DFT results

LAK run on cubic LaB6 (Pm-3m, cubic), La-site Zr, substitution level 1/4 (remark: doubtful: it includes the strain energy of another functional's geometry) finished: ΔE_sub = 3.18 eV
MACE-MPA-0 (machine-learned potential) run on trigonal NiAgIn3 (P3m1, trigonal) finished: B0 = 71 GPa
DFT-PBE run on monoclinic InGa2AlO6 (Cm, monoclinic) finished: lattice constant a = 12.74 Å, lattice parameter b = 3.139 Å, unit-cell parameter c = 5.962 Å
SCAN run on hexagonal CdTe(11-20) surface, film thickness 13.8 Å finished: conduction band minimum below the vacuum level = 3.93 eV [expt.: CdTe (zinc blende, F-43m): electron affinity 4.28 eV (300 K)]
DFT-r2SCAN run on C54 TiSi2 (Fddd, orthorhombic), Ti-site Nb, doped with 12.5% niobium finished: density of states within about 0.4 eV of the Fermi energy = 0.293 states/eV per atom
DFT (LDA) run on Mg2SiO4 (Fd-3m), neutral Mg-on-Si antisite, 56-atom cell, from the pure elements (remark: doubtful: it includes the strain energy of another functional's geometry) finished: E_f = 6.54 eV
PBEsol+D3 run on stishovite (SiO2) (P4_2/mnm, tetragonal), (001) surface, film thickness 6.7 Å finished: calculated Eg = 2.30 eV [expt.: bulk SiO2 (P42/mnm): optical gap 8.75 eV (single crystal, 290 K, optical absorption threshold)]
r2SCAN+rVV10 run on rhombohedral GeSb2Se2Te2 (R3m, rhombohedral), atomically thin sheet, 2-layer (remark: doubtful) finished: workfunction = 5.30 eV